Calculated properties

We ran evGW@r²SCAN on BeZnTe₂ in Pmn2₁, no. 31 and found that its theoretical E_gap is 2.84 eV. We ran DFT-HSE06 on AlBN₂ in P4̄m2, no. 115 (-1% (001) biaxial strain) and found that its theoretical E_gap is 3.84 eV. When Tl2SbBi in I-42d is calculated with mBEEF, the N(E) within ~0.2 eV of E_F is 0.165 states/eV per atom. When HfTaV₂C₄ in Cmmm, no. 65 is calculated with DFT-PBEsol, the bulk modulus B_0 is 297 GPa. We ran PBEsol+DMFT on NbAs in I4₁md, no. 109 (+2% (110) biaxial strain) and found that its largest long-lived d-shell local moment in the paramagnetic state is 0.037 μB, its maximum short-time (τ = 0) d-shell moment is 1.737 μB and its quasiparticle mass enhancement factor m*/m_b is 1.098. We ran DFT-r2SCAN on Mg₂ZnO₃ in P6̄m2, no. 187 (+1% (0001) biaxial strain) and found that its length of lattice vector a is 3.510 angstrom, its c lattice constant is 12.61 angstrom, its theoretical density is 3.997 g/cm³, its average nearest-neighbor distance ⟨d_NN⟩ is 2.027 angstrom, its shortest center-to-vertex distance in the Mg coordination polyhedron is 2.027 angstrom and its maximum first-shell Mg–neighbour separation r_max is 2.111 angstrom. We ran DFT-PBEsol on B₂NAs in P4̄m2, no. 115 (under 2.5 GPa pressure) (remark: without LO-TO splitting) and found that its maximum zone-center phonon frequency (no LO-TO splitting) is 843 cm^-1. When alpha-AgGaO2 in R-3m is calculated with DFT-PBEsol, the bulk modulus B_0 is 156 GPa. When it is measured, the bulk modulus is 169 GPa (3-layer polytype, powder, synchrotron XRD to 9.7 GPa). When BaGaAlSe₄ in P4/nbm, no. 125 (+1.5% (001) biaxial strain) is calculated with optPBE-vdW, the theoretical minimum direct band gap is 2.075 eV. When CoNiCuSn₂ in P3m1, no. 156 is calculated with r²SCAN-L, the N(E) within ~0.2 eV of E_F is 0.590 states/eV per atom. When Li₂CaSi in F4̄3m, no. 216 is calculated with PET-OMat-S (machine-learned potential), the aggregate compressional wave velocity V_P is 5.423 km s⁻¹, the v_t (polycrystal) is 2.582 km s⁻¹ and the Θ_D (elastic) is 319.2 K. We ran DFT-r2SCAN on AgAlSnTe₂S₂ in C2, no. 5 and found that its formation energy per atom is -0.51 eV atom⁻¹.